According to GGA-PBEsol, CoAg4Cu3 (Pm) has a formation energy of 0.20 eV per atom.

According to GGA-PBEsol, SnHg2Cd3Se6 (C2) has a volume of 23.0 Å³ per atom.

At the TM level, Nb2Re7 (P-3m1) shows a volume of 15.2 Å³ per atom.

At the LC-ωPBE level, CsSbN2 (Fd-3m) (1 GPa) shows a theoretical smallest direct gap of 7.265 eV.

At the r²SCAN level, Ni2CuGa (P4/mmm) (in the Ni2CuSn lattice) shows a net magnetic moment of 0.00 μB per atom.

At the SevenNet-l3i5 (machine-learned potential) level, Ga2Al3NSb4 (R3m) shows a lowest optical phonon at the zone centre (negative if imaginary) of -310.0 cm⁻¹.

According to GW (G0W0 from r²SCAN), Mg3Nb6O11 (P-3m1) (biaxial ε∥ = +1.5%, (10-10) plane) has a theoretical smallest direct gap of 1.596 eV.

At the r²SCAN level, SrCaMgPAs (Cmc2_1) (biaxial ε∥ = +1.2%, (100) plane) shows a mean electron effective mass of 0.37 electron masses.

According to PET-OMat-S (machine-learned potential), SmMn2Sn2 (I4/mmm) has a volume of 22.1 Å³ per atom.

According to SevenNet-0 (machine-learned potential), Y2Ni3 (Cmce) has a bulk modulus of 100 GPa.

According to MACE-MPA-0 (machine-learned potential), NiSeO3 (Pnma) (biaxial ε∥ = -1.5%, (001) plane) (remark: not the ground state) has an energy relative to the unstrained cell of 2.995 meV/atom and a mean in-plane stress, positive in tension of -2.809 GPa.

According to rev-vdW-DF2, CrS2 (Fd-3m) has a net magnetic moment of 0.67 μB per atom.

At the r²SCAN level, FrAg3S2 (P-3m1) (remark: without LO-TO splitting) shows a highest zone-center phonon frequency of 352 cm⁻¹.

According to PET-MAD-S 1.6 (machine-learned potential), MnP-type IrSi (Pnma) (+1.5% uniaxial strain along [010]) has a volume of 14.5 Å³ per atom. In the lab, unstrained IrSi (Pnma) shows a volume of 13.99 Å³/atom (diffraction).

At the MACE-MPA-0 (machine-learned potential) level, Pb5HgSe3Te3 (P3m1) shows a volume of 31.6 Å³ per atom.

According to GGA-PBEsol, SrPtSn3 (I4mm) has an elastic constant C33 of 90.29 GPa, an elastic constant C44 of 13.38 GPa, a Poisson's ratio (Hill average) of 0.383, a longitudinal speed of sound in a polycrystal of 3.316 km/s, a transverse speed of sound in a polycrystal of 1.445 km/s and an elastic Debye temperature of 162.3 K.